Computed values

AlB2-type TaB2 (P6/mmm) / r2SCAN+SOC / mean atomic volume 9.1 Å³ per atom; vs measured: volume = 8.93 Å³/atom (diffraction)
two-layer pseudowollastonite (CaSiO3), sodium substitutional on calcium (NaCa) (site 1 of 2), 1 out of 6 / hybrid DFT (HSE06) (remark: doubtful: the cell isn't fully relaxed) / calculated largest eigenvalue gap in the neighborhood of the Fermi level 5.274 eV / calculated gap between the highest occupied and lowest unoccupied levels 1.093 eV / net magnetic moment of the simulation cell (spin only) 1 μ_B / largest local spin magnetic moment μ_spin 0.367 μ_B
tetragonal SrTaIr (P4/nmm) / DFT (r2SCAN) / N(E) within ~0.2 eV of E_F 0.675 states/eV per atom
rhombohedral YPdAu4 (R3m), indium substitutional on gold (InAu) (6-fold site), 1 out of 16 / hybrid DFT (HSE06) / N(E) within ~0.4 eV of E_F 0.369 states/eV per atom
monoclinic Ba2P7Br (P2_1/m), neutral interstitial phosphorus (P_i), supercell of 40 atoms / DFT (r2SCAN) / largest atomic shift in the host crystal 0.328 Å
trigonal Sc6Ag5AuAl6 (P3) / r2SCAN+D3(BJ)-ATM / ΔE_f -0.47 eV/atom
tetragonal FeGe2 (I4/mcm), tin substitutional on germanium (SnGe), 1 out of 16 / hybrid DFT (HSE06) (remark: doubtful: it includes the strain energy of another functional's geometry) / substitution energy E_sub 0.19 eV
orthorhombic In2PAs (Pmc2_1) / hybrid DFT (HSE06) / lattice parameter a 4.237 Å / length of lattice vector b 7.337 Å / length of lattice vector c 6.948 Å / D_calc 5.159 g/cm^3 / nearest-neighbor distance averaged over all atoms 2.576 Å / minimum atomic pair distance r_min 2.556 Å
YSeO3F (P21/m) / hybrid DFT (HSE06) / ΔE_f -2.54 eV/atom
orthorhombic CdHg2Te3 (Pmm2), iodine substitutional on tellurium (ITe) (site 2 of 4), 1 out of 12 / hybrid DFT (HSE06) / calculated largest eigenvalue gap in the neighborhood of the Fermi level 0.365 eV / calculated gap between the highest occupied and lowest unoccupied levels 0.000 eV
V5S4 (I4/m), Ru substituting for V (7-fold site), 10% Ru / r2SCAN+D3(BJ) / N(E) within ~0.4 eV of E_F 0.596 states/eV per atom
In4Se3S, ultrathin sheet / DFT-PBEsol (remark: doubtful) / ionization energy 6.13 eV